DFT (r2SCAN) run on trigonal MgYAu₂Cd₂ [No. 164], biaxially strained by +0.5% in the (0001) plane (remark: without LO-TO splitting) finished: top zone-centre optical mode = 230 1/cm
DFT (r2SCAN) run on tetragonal SrHfAu₂ [No. 123] (remark: without LO-TO splitting) finished: top zone-centre optical mode = 137 1/cm
HSE06+D3(BJ) run on trigonal ZrP₂O₆F₂ [No. 164], biaxially strained by +3% in the (0001) plane (remark: without LO-TO splitting) finished: top zone-centre optical mode = 1137 1/cm
Stillinger-Weber (force field) run on monoclinic Cd₃Zn₂STe₄ [No. 8], (010) biaxial strain, ε∥ = -3.6%, ε⊥ = 0 (remark: without LO-TO splitting) finished: top zone-centre optical mode = 424 1/cm
hybrid DFT (HSE06) run on tetragonal Zr₄PtCu [No. 97] (remark: without LO-TO splitting) finished: top zone-centre optical mode = 225 1/cm
DFT (r2SCAN) run on ScZrW4 [F-43m], -1.5% biaxial strain in the (111) plane (remark: without LO-TO splitting) finished: top zone-centre optical mode = 262 1/cm
DFT (r2SCAN) run on wurtzite GaN [P63mc], +4.5% shear strain between [11-20] and [1-100] (remark: without LO-TO splitting) finished: top zone-centre optical mode = 696 1/cm [lab value: unstrained GaN (P63mc): highest zone-centre phonon 692 cm⁻¹ (300 K, inelastic x-ray scattering)]
AM05 run on L12-ordered CrPt₃, biaxially strained by +2.25% in the (110) plane (remark: without LO-TO splitting) finished: top zone-centre optical mode = 208 1/cm
MACE-MPA-0 (machine-learned potential) run on tetragonal Sr₄ZnO₅ [No. 79] (remark: without LO-TO splitting) finished: top zone-centre optical mode = 385 1/cm
PET-OMAD-S (machine-learned potential) run on GeSiCSn [Cc], at 5 GPa (remark: without LO-TO splitting) finished: top zone-centre optical mode = 786 1/cm
DFT (PBEsol) run on tetragonal PbSr₃S₄ [No. 123] (remark: without LO-TO splitting) finished: top zone-centre optical mode = 240 1/cm
hybrid DFT (HSE06) run on tetragonal Lu₂PdAg [No. 123] (remark: without LO-TO splitting) finished: top zone-centre optical mode = 122 1/cm
DFT (r2SCAN) run on Ta2WSiC4 [P3m1] (remark: without LO-TO splitting) finished: top zone-centre optical mode = 734 1/cm
DFT (r2SCAN) run on rhombohedral In₃Ga₂As₅ [No. 160], biaxially strained by +1.5% in the (0001) plane (remark: without LO-TO splitting) finished: top zone-centre optical mode = 259 1/cm [lab value: unstrained In0.6Ga0.4As (alloy, F-43m): highest zone-centre phonon 255 cm⁻¹ (far-infrared reflectivity)]
DFT (PBEsol) run on hexagonal SrPdP [No. 187] (remark: without LO-TO splitting) finished: top zone-centre optical mode = 309 1/cm
PET-OMAD-S (machine-learned potential) run on tetragonal Ti₂TaBi [No. 123] (remark: without LO-TO splitting) finished: top zone-centre optical mode = 219 1/cm
hybrid DFT (HSE06) run on orthorhombic K₂TlCl₃ [No. 71], biaxially strained by +0.5% in the (100) plane (remark: without LO-TO splitting) finished: top zone-centre optical mode = 134 1/cm
DFT (r2SCAN) run on cubic MgZnIn₄O₈ [No. 216] (remark: without LO-TO splitting) finished: top zone-centre optical mode = 596 1/cm
DFT (PBEsol) run on InGaPAs [P3m1], +0.8% biaxial strain in the (10-10) plane (remark: without LO-TO splitting) finished: top zone-centre optical mode = 347 1/cm
DFT (PBEsol) run on Rb2PtF4Cl2 [I4/mmm], on the lattice of Cs2PtF4Cl2 (remark: without LO-TO splitting) finished: top zone-centre optical mode = 552 1/cm
MACE-MPA-0 (machine-learned potential) run on Ti3MoIr2 [Cmmm], +0.5% biaxial strain in the (001) plane (remark: without LO-TO splitting) finished: top zone-centre optical mode = 240 1/cm
PBEsol+D3(BJ)-ATM run on cubic MgHfIrTl [No. 216] (remark: without LO-TO splitting) finished: top zone-centre optical mode = 286 1/cm
DFT (r2SCAN) run on cubic HfNiCuIn [No. 216], biaxially strained by -2% in the (001) plane (remark: without LO-TO splitting) finished: top zone-centre optical mode = 190 1/cm
DFT (PBEsol) run on IrSbP [P21/c], -3% biaxial strain in the (001) plane (remark: without LO-TO splitting) finished: top zone-centre optical mode = 497 1/cm
DFT (PBEsol) run on orthorhombic Ti₂TaAu [No. 40] (remark: without LO-TO splitting) finished: top zone-centre optical mode = 341 1/cm
DFT (PBEsol) run on tetragonal SnGe₃ [No. 115] (remark: without LO-TO splitting) finished: top zone-centre optical mode = 254 1/cm
DFT (PBEsol) run on rhombohedral Ca₂Pt₃Rh [No. 166] (remark: without LO-TO splitting) finished: top zone-centre optical mode = 245 1/cm
hybrid DFT (HSE06) run on tetragonal Ca₄La₄IrRu [No. 139], biaxially strained by +1% in the (001) plane (remark: without LO-TO splitting) finished: top zone-centre optical mode = 212 1/cm
DFT (r2SCAN) run on rhombohedral Pb₃Nb₂O₈ [No. 166], using the Ba₃Nb₂O₈ cell parameters (remark: without LO-TO splitting) finished: top zone-centre optical mode = 874 1/cm
PET-OMat-S (machine-learned potential) run on rhombohedral In₂Al₃P₄As [No. 160] (remark: without LO-TO splitting) finished: top zone-centre optical mode = 431 1/cm
DFT (r2SCAN) run on orthorhombic Rb₂InBi [No. 63], using the Rb₂AuBi cell parameters (remark: without LO-TO splitting) finished: top zone-centre optical mode = 134 1/cm
PET-OMat-S (machine-learned potential) run on CuTl2PSe2 [I-4m2] (remark: without LO-TO splitting) finished: top zone-centre optical mode = 256 1/cm